Computed values

* TiNiSi-type LaPdSn, zirconium atom occupying a lanthanum lattice site, site fraction 1/8: r²SCAN lattice parameter along the a axis 7.642 Å, lattice parameter b 4.753 Å, c 7.947 Å, mean dopant–neighbour distance over the 16 closest atoms 3.444 Å, change in cell volume per atom -2.098 %
* trigonal MgZn$_{2}$F$_{6}$ (P$\bar{3}$1m, #162), (10$\bar{1}$0) facet, d$_{slab}$ = 8.8 Å: vdW-DF3-opt2 E$_{vac}$ − E$_{CBM}$ 3.9 eV
* Sn$_{2}$TeSe$_{6}$, neutral selenium-on-tin antisite in a sheet, 27-atom simulation cell, with respect to the elemental phases: r²SCAN+D3(BJ) E$_{f}$ 2.1 eV
* MgZn5O6 (C2/m), (100) surface, 19.1 Å film: HSE calculated bandgap 2.7 eV
* Mg3Y4Ru2 (P2/m), (110) surface, 10.2 Å film: GGA-PBEsol E$_{vac}$ − E$_{F}$ 3.2 eV
* Pb6SSe2Te3 (P3m1), P substituting for Se (site 2 of 2), 1 in 8: GGA-PBEsol (remark: doubtful) substitution energy E$_{sub}$ 1.5 eV
* tetragonal IrNiSn$_{4}$ (P4/mmm, #123), (101) facet, d$_{slab}$ = 10.9 Å: BEEF-vdW average DOS within approximately ±0.2 eV of the Fermi level 0.348 states/eV per atom
* Zr3RhGa5 (P31m), neutral Ga vacancy (9-fold site), 27-atom cell, from the pure elements: GGA-PBEsol E$_{f}$ 1.7 eV
* hexagonal LaCo$_{2}$ (P6/mmm, #191), lutetium atom occupying a lanthanum lattice site, site fraction 1/8: PBEsol+DMFT maximum PM-phase persistent d-shell moment 0.518 Bohr magnetons, largest instantaneous d-electron local moment 1.514 Bohr magnetons
* lithium ytterbium oxide, (001)-oriented film, thickness ~7 Å, Y replacing the outermost Yb atoms: GGA-PBEsol (remark: 4f levels left out) VBM depth below vacuum 4.6 eV
* wurtzite AlN (P63mc), Ru substituting for Al, 1 in 36: GGA-PBEsol total magnetization of the cell 1 Bohr magnetons, max. atomic spin moment m$_{s}$ 0.475 Bohr magnetons
* hexagonal RuCo$_{2}$Ni (P$\bar{6}$m2, #187), (11$\bar{2}$0) facet, d$_{slab}$ = 6.4 Å: r²SCAN nearest-neighbor distance averaged over all atoms 2.413 Å, slab thickness d between the centres of the outermost atoms 5.165 Å, minimum interatomic distance 2.355 Å
* orthorhombic Nb$_{2}$VGe$_{6}$ (C222, #21): GGA-PBEsol average DOS within approximately ±0.4 eV of the Fermi level 0.414 states/eV per atom
* rhombohedral V$_{2}$AlN (R$\bar{3}$m, #166), neutral native nitrogen interstitial, supercell of 28 atoms: HSEsol average DOS within approximately ±0.4 eV of the Fermi level 0.516 states/eV per atom
* tetragonal BaIr$_{2}$Sn$_{2}$ (I4/mmm, #139), (100) facet, d$_{slab}$ = 8.9 Å: optB88-vdW (remark: doubtful: it includes the strain energy of another functional's geometry) E$_{surf}$ 1.1 J m⁻²
* orthorhombic HfTiSe$_{4}$ (Imma, #74): GGA-PBEsol Hill-averaged shear modulus G$_{H}$ 25.01 GPa, E$_{VRH}$ 62.80 GPa, polycrystalline Poisson's ratio ν (Hill average) 0.256, longitudinal wave velocity of the polycrystalline aggregate 3.411 km s⁻¹, transverse acoustic velocity v$_{T}$ in polycrystalline form 1.954 km s⁻¹, θ$_{D}$^el 227.5 K
* tetragonal Ni$_{5}$Ga$_{4}$Al (P4/mmm, #123), (110) facet, d$_{slab}$ = 6.1 Å: HSEsol calculated bandgap 0.0 eV
* tetragonal silver(I) chloride (P4$_{2}$/mnm, #136): PBEsol+D3(BJ) calculated bandgap 1.1 eV; vs experiment: AgCl (phase not stated): band gap 3.2 eV (50 K)
* monoclinic Y$_{3}$Ru$_{3}$Ga$_{8}$ (C2/m, #12), platinum atom occupying a ruthenium lattice site (4-fold site), site fraction 1/6: GGA-PBEsol average DOS within approximately ±0.4 eV of the Fermi level 0.500 states/eV per atom
* hexagonal ZrCuSn (P$\bar{6}$m2, #187), (11$\bar{2}$0) facet, d$_{slab}$ = 4.4 Å: HSE (remark: doubtful: it includes the strain energy of another functional's geometry) E$_{surf}$ 1.4 J m⁻²
* CaRuRhC2 (I-4m2), (100) surface, 14.8 Å film: SOGGA E$_{vac}$ − E$_{F}$ 4.7 eV
* tetragonal FrInO$_{2}$ (I$\bar{4}$2d, #122): GGA-PBEsol (remark: without LO-TO splitting) ω$_{max}$(Γ) 657 1/cm
* tetragonal Cu$_{6}$MnWSe$_{8}$ (P$\bar{4}$m2, #115): r²SCAN calculated ε(lowest unoccupied) − ε(highest occupied) 0.000 eV
* AgInTe2 (Pna21), (010) surface, 9.1 Å film: HSE VBM depth below vacuum 5.7 eV
* trigonal AlSiCN (P3m1, #156), (11$\bar{2}$0) facet, d$_{slab}$ = 6.2 Å: PET-OMat-S (machine-learned potential) E$_{surf}$ 2.4 J m⁻²
* monoclinic HfO2 (P21/c), Mg substituting for Hf, 1 in 8: r²SCAN+D3(BJ) total magnetization of the cell 2 Bohr magnetons, max. atomic spin moment m$_{s}$ 0.615 Bohr magnetons
* tetragonal ScCo$_{2}$NiC (P4/mmm, #123), neutral carbon-on-nickel antisite, supercell of 30 atoms: HSE average DOS within approximately ±0.4 eV of the Fermi level 0.350 states/eV per atom
* SiO2 (P1), Be substituting for Si (site 2 of 4), 1 in 8: DD-RSH-CAM calculated ε(lowest unoccupied) − ε(highest occupied) 6.148 eV, total magnetization of the cell 2 Bohr magnetons, max. atomic spin moment m$_{s}$ 0.750 Bohr magnetons
* Ti2Ir (I4/mmm): r²SCAN calculated bandgap 0.0 eV
* orthorhombic Ge$_{2}$N$_{2}$O (Cmc2$_{1}$, #36): SevenNet-0 (machine-learned potential) atomic volume 14 Å3/atom; vs experiment: volume 13.68 Å³/atom (diffraction)
* Mo2SSe2Te, Br substituting for S in a sheet, 25% Br: PBEsol+SOC total magnetization of the cell 0.998 Bohr magnetons, max. atomic spin moment m$_{s}$ 0.416 Bohr magnetons, magnitude of the largest atomic orbital magnetic moment 0.010 Bohr magnetons
* tetragonal Nb$_{2}$Co$_{2}$In (P4/mbm, #127), (100) facet, d$_{slab}$ = 7.0 Å: PET-OMat-S (machine-learned potential) E$_{surf}$ 1.9 J m⁻²